Simulation summary

At the PET-MAD-S 1.6 (machine-learned potential) level, SnScSbS4 (No. 119) shows a lowest q = 0 optical phonon frequency ν_opt (minus sign if imaginary) of -151.4 1/cm. Experimentally, Pt3Fe (disordered fcc, Fm-3m) has a saturation moment per atom of 1 μB (disordered by cold working, low temperature). At the DFT-PBE level, isoferroplatinum (Pt3Fe) (remark: not the ground state) shows a magnetic moment of 1.05 Bohr magnetons per atom. According to DFT-PBEsol, ZnGaPS (No. 160) (remark: without LO-TO splitting) has a top zone-centre optical mode of 372 1/cm. According to PET-OMat-S (machine-learned potential), WMo3N4 (P3m1) (P3m1 order with 12% unlike pairs) (remark: without LO-TO splitting) has a top zone-centre optical mode of 612 1/cm. Experimentally, CuAlO2 (R-3m) has a hole mass of 0.6 m_e (delafossite 3R, single crystal, in the basal plane, 300 K, ARPES). According to WC, delafossite CuAlO2 (R-3m) (remark: doubtful) has a harmonic average of the effective mass of holes over crystal directions of 1.555 m_0. Experimentally, unstrained Fe0.5Ni0.5 (alloy, Fm-3m) has a saturation moment per atom of 1.69 μB (experimental value quoted from Swartzendruber et al.). At the DFT-PBEsol level, L10 NiFe (P4/mmm) (+0.5% uniaxial strain along [100]) shows a magnetic moment of 1.58 Bohr magnetons per atom. According to DFT-PBE, Tb4CoGa12 (No. 229) has an a-axis length of 8.598 angstrom. According to DFT-PBE, BaPbAsI (No. 25) has a lowest q = 0 optical phonon frequency ν_opt (minus sign if imaginary) of -25.12 1/cm. At the DFT (LDA) level, a nanosheet of MoSeTe (remark: doubtful) shows an ionization potential (IP) of 5.76 eV. According to PET-OMat-S (machine-learned potential), Ba2ZnS3 (Pnma) (-1.5% biaxial strain in the (001) plane, other dimensions held) has a strain-induced change in total energy of 3.885 meV per atom and an average in-plane stress (tensile positive) of -1.562 GPa. At the DFT-r2SCAN level, HfZr2VO8 (No. 38) shows a V/N of 10.8 Å^3/atom. At the DFT-PBEsol level, GeSiCSn (No. 160) (+2% uniaxial strain along [0001]) shows an a-axis length of 3.714 angstrom, a c-axis lattice parameter of 18.73 angstrom, a D_calc of 5.154 g/cc, a mean nearest-neighbour distance of 2.103 angstrom, a minimum distance from Si to its nearest neighbors of 1.903 angstrom and a longest Si–neighbour distance in the first coordination sphere of 1.903 angstrom. According to DFT-PBEsol, Co3Pd (No. 44) (spins alternating (100) planes) (remark: doubtful: it includes the strain energy of another functional's geometry) has an E − E(FM start) of 260.8 meV per Co atom. At the DFT-PBE level, GaAl2BAs4 (No. 8) (at 3 GPa) shows a ΔV/V of -6.098 %. According to AM05, Mg3Cd3S4Se2 (No. 8) (+1.12% shear strain between [010] and [001]) (remark: doubtful) has a CBM effective mass of 0.26 m_0. In experiments on CoAl (Pm-3m), the band gap is 0 eV (metallic, no gap). According to DFT-PBEsol, cobalt monoaluminide (No. 194) (spins alternating (0001) planes) has a computed bandgap energy of 0.00 eV. At the DFT-PBEsol level, SnSi2CGe2 (I-4m2) shows a formation energy per atom of 0.40 eV atom⁻¹. According to PBE+U, YHgV3O8 (No. 36) has an a-axis length of 6.138 angstrom, a lattice constant b of 10.61 angstrom and a c-axis lattice parameter of 10.38 angstrom. At the PBEsol+SOC level, a nanosheet of Sb4SeTe5 (+2% biaxial strain in its plane) shows an E_vac − E_CBM of 4.99 eV. At the DFT-PBE level, Hf4NbN5 (No. 139) shows a density of states within about 0.2 eV of the Fermi energy of 0.294 states/eV per atom. According to DFT-PBE, TaNbO5 (Pm) (+2.4% biaxial strain in the (010) plane, other dimensions held) has a strain-induced change in total energy of 21.66 meV per atom and an average in-plane stress (tensile positive) of 9.448 GPa. According to DFT-PBEsol, CrFeB8 (No. 10) (+1.2% biaxial strain in the (001) plane) has a strain-induced change in total energy of 3.650 meV per atom and an average in-plane stress (tensile positive) of 7.162 GPa. According to DFT-PBE, BaPtGe (No. 198) has a density of states within about 0.4 eV of the Fermi energy of 0.273 states/eV per atom. Experiment gives unstrained WO3 (P21/c) a volume of 13.24 Å³/atom (diffraction). At the DFT-PBE level, tungstia (No. 63) (+3.6% uniaxial strain along [001]) shows a V/N of 14.6 Å^3/atom. At the PET-OMat-S (machine-learned potential) level, Ta6SnGe (Pm-3) shows a VRH shear modulus G of 50.28 GPa, an isotropic Young's modulus in the Voigt–Reuss–Hill (VRH) scheme of 138.1 GPa, a C11 of 258.2 GPa, a C12 of 143.4 GPa and a C44 of 46.03 GPa. According to DFT-PBEsol, Ag2Se (Pn-3m) has a C11 of 44.38 GPa, a C12 of 44.49 GPa and a C44 of -1.73 GPa. At the SCAN level, Li2NaBi (No. 225) shows a computed direct band gap of 0.646 eV. According to DFT (LDA), ZrSiC2 (P-6m2) has a density of states within about 0.2 eV of the Fermi energy of 0.174 states/eV per atom, a VRH shear modulus G of 34.07 GPa, an isotropic Young's modulus in the Voigt–Reuss–Hill (VRH) scheme of 95.38 GPa, a C11 of 272.4 GPa, a C12 of 262.7 GPa and a C13 of 57.89 GPa. At the mBJ level, Ge3Si3N8 (No. 6) (-1.5% biaxial strain in the (100) plane) shows a CBM effective mass of 0.41 m_0. At the DFT-PBEsol level, ScGaO3 (No. 12) (+2.25% shear strain between [001] and [010]) shows a CBM effective mass of 0.43 m_0. At the DFT-PBE level, a sheet of TaWSe4 (+4.8% uniaxial strain along a shortest lattice vector) shows an in-plane transverse strain of -1.300 %. At the DFT-PBEsol level, LaLuSe3 (No. 12) shows a harmonic average of the effective mass of holes over crystal directions of 0.324 m_0.